HISS predicts that CdUNAs (No. 166) has a maximum site-projected spin moment of 1.012 Bohr magnetons. r2SCAN gives Pd3ZrB (No. 221) (remark: without LO-TO splitting) a highest-frequency Γ mode without LO–TO splitting of 479 cm^-1. PBEsol gives H-phase AlTi2N (biaxially strained by -1% in the (0001) plane) a softest optical mode frequency at q = 0 (negative if unstable) of 105.9 cm^-1. PET-OMat-S (machine-learned potential) gives AuPtRhMn (No. 47) an E_f of -0.16 eV/atom. HSE06 predicts that W5Al2 (No. 166) (remark: without LO-TO splitting) has a highest-frequency Γ mode without LO–TO splitting of 319 cm^-1. r²SCAN+rVV10 gives HgSbO2I (No. 11) an E_f of -0.97 eV/atom. LDA gives InTiGa2 (P4/mmm) an elastic constant C44 of 35.75 GPa. HSE06 gives PdSb2 (No. 58) a V/N of 23.5 Å³ per atom. In the lab, PdSb2 (Pa-3) shows a volume of 22.45 Å³/atom (diffraction).